Within r²SCAN-L, Y₂Ag₂Te (Amm2, no. 38) is found to have a density of states within about 0.4 eV of the Fermi energy of 0.869 states/eV per atom.

Within r2SCAN, Nb₂Mo₄RuPt (Pmmm, no. 47) is found to have a computed band-gap energy of 0.00 eV.

IrCo₂Al₃ (Cmmm, no. 65) was studied in PET-OMat-S (machine-learned potential), where its ΔH_f equals -0.71 eV atom⁻¹.

Within r2SCAN, NiNb (P2₁/m, no. 11) (lattice parameters set to NiHf values) is found to have a density of states within about 0.2 eV of the Fermi energy of 1.081 states/eV per atom and an avg. Fermi velocity v_F of 1.999 10⁵ m/s.

NiAs-type barium monoxide (P6₃/mmc, no. 194) (initial space group P63/mmc) was studied in PET-OMAD-S (machine-learned potential), where its bulk modulus equals 71 GPa. Experimentally, BaO (Fm-3m) has a bulk modulus of 72 GPa (adiabatic).

Sc3Te2Se (P-3m1) was studied in PET-OMat-S (machine-learned potential), where its G_H equals 28.07 GPa, its isotropic Young's modulus in the Voigt–Reuss–Hill (VRH) scheme equals 73.77 GPa, its elastic constant C11 equals 99.49 GPa, its elastic constant C12 equals 39.69 GPa, its elastic constant C13 equals 56.65 GPa and its elastic constant C33 equals 90.25 GPa.

Al₅As₄Sb (R3m, no. 160) was studied in r2SCAN, where its cell parameter a equals 4.084 Å, its lattice parameter c equals 50.11 Å, its volumetric mass density equals 3.829 g/cm3 and its average nearest-neighbor distance equals 2.476 Å.

chalcopyrite silver indium ditelluride was studied in revTPSS, where its ΔH_f equals -0.18 eV atom⁻¹. Experiment gives it a formation enthalpy of -115.1 kJ/mol (powder, 298 K, solid-state EMF at 420-489 K).

Ca₃In₂Al (Cmmm, no. 65) was studied in PBEsol (remark: without LO-TO splitting), where its highest optical phonon frequency at Γ equals 221 1/cm.

Within PBEsol, Nb2PtPd (P4/mmm) is found to have a ΔH_f of -0.51 eV atom⁻¹.

Within optB88-vdW, Ir₈PdPt (P4/m, no. 83) is found to have a density of states within about 0.2 eV of the Fermi energy of 1.120 states/eV per atom.

Zn₃SiGe₂P₆ (C2, no. 5) was studied in vdW-DF3-opt2, where its ΔH_f equals -0.22 eV atom⁻¹.

Within MACE-MPA-0 (machine-learned potential), pyrite-type SiN₂ (-1.2% (001) biaxial strain) is found to have a ΔE vs. the undeformed cell of 4.607 meV/atom and a mean biaxial stress (tension positive) of -8.726 GPa.

ThTeF₂ (Pmmn, no. 59) (-1.6% [001] uniaxial strain) was studied in r2SCAN, where its ΔE vs. the undeformed cell equals 1.312 meV/atom and its applied uniaxial stress (σ > 0 for tension) equals -1.348 GPa.

Mg₂ZrS₃O (Cm, no. 8) was studied in r2SCAN, where its volumetric mass density equals 2.805 g/cm3, its average nearest-neighbor distance equals 2.240 Å, its cell parameter a equals 14.32 Å, its b-axis length equals 3.639 Å, its lattice parameter c equals 5.785 Å and its lattice angle β of the conventional cell equals 98.06 °.

Within SCAN, CdIr₂Sn₂ (P3̄m1, no. 164) (+3% (0001) biaxial strain) is found to have a density of states within about 0.2 eV of the Fermi energy of 0.454 states/eV per atom, a ΔE vs. the undeformed cell of 21.33 meV/atom and a mean biaxial stress (tension positive) of 5.774 GPa.

Zr₂RuHg (P4/mmm, no. 123) was studied in HSE06, where its lowest ω_opt(Γ) (< 0 if imaginary) equals 78.83 1/cm.

RbLi₂YCl₆ (R3̄, no. 148) (under 2 GPa) was studied in r2SCAN (remark: without LO-TO splitting), where its highest optical phonon frequency at Γ equals 341 1/cm.

Ga₃AlPN₃ (Pm, no. 6) (-0.8% [100] uniaxial strain) was studied in HSE06, where its computed smallest valence-to-conduction band gap at the same k-point equals 0.792 eV, its ΔE vs. the undeformed cell equals 0.775 meV/atom and its applied uniaxial stress (σ > 0 for tension) equals -2.366 GPa.

Within r2SCAN, zinc tantalate (ZnTa₂O₆) (C2/m, no. 12) (lattice parameters set to CdTa₂O₆ values) is found to have an average nearest-neighbor distance of 1.905 Å and a Zn-site bond length averaged over the 6 nearest neighbours of 2.282 Å.

Within r²SCAN-L, TaTiSi (I4/mmm, no. 139) is found to have a density of states within about 0.4 eV of the Fermi energy of 0.610 states/eV per atom.

Within PBEsol, SrAgSn (P63/mmc) (on the lattice of BaAgSn) is found to have a room-temperature resistivity of 72.4 μΩ·cm.

MgBiAsO4 (Cm) was studied in PBEsol, where its mean high-frequency relative permittivity equals 4.927 and its direction-averaged n(0) equals 2.220.

Hf₆CuAg₅ (Cmm2, no. 35) was studied in HSE06, where its V/N equals 19.2 Å^3/atom.